Compound  Symmetry  System  Method  Result  expt.
Zr2RuB  P63/mmc  -  DFT (r2SCAN)  bulk modulus B 153 GPa  -
3R-CaSi2  R-3m  +1.2% uniaxial strain along [1-100]  PET-OMat-S (machine-learned potential)  E(ε) − E(0) 1.267 meV atom⁻¹; uniaxial tensile stress (negative in compression) 1.392 GPa  -
YCd  Pm-3m  -  WC  density of states within about 0.2 eV of the Fermi energy 1.151 states/eV per atom; average electron speed at the Fermi level 3.027 10⁵ m/s  -
InN  F-43m  -  PET-OMAD-S (machine-learned potential)  bulk modulus B 131 GPa  InN (wurtzite, P63mc): bulk modulus 139 GPa (X-ray)
B1 LaP  -  -  WC  density of states within about 0.4 eV of the Fermi energy 0.217 states/eV per atom  -
body-centered cubic Li  -  +1.6% biaxial strain in the (001) plane, other dimensions held  DFT (PBEsol)  resistivity ρ at 300 K 11 μΩ-cm  unstrained Li (Im-3m): resistivity 8.55 μΩ cm (DC)
alpha-Sn  Fd-3m  +1% biaxial strain in the (001) plane  GFN1-xTB (tight binding)  E(ε) − E(0) 1.268 meV atom⁻¹; mean biaxial stress (tension positive) 0.572 GPa  -
zinc-blende BP  F-43m  -3% biaxial strain in the (111) plane  DFT (PBEsol)  lowest optical phonon frequency at Γ (imaginary shown as negative) 834.8 cm⁻¹; direction-averaged lattice contribution to the thermal conductivity at 300 K 656.9 W/m-K; in-plane (⊥ c) lattice thermal conductivity at 300 K 675.5 W/m-K; c-axis component of the lattice thermal conductivity tensor at 300 K 619.7 W/m-K; isotopically pure lattice thermal conductivity κ_pure at 300 K, averaged over x, y and z 764.2 W/m-K  unstrained BP (F-43m): thermal conductivity 490 W/(m K) (295 K, time-domain thermoreflectance), thermal conductivity 350 W/(m K) (300 K)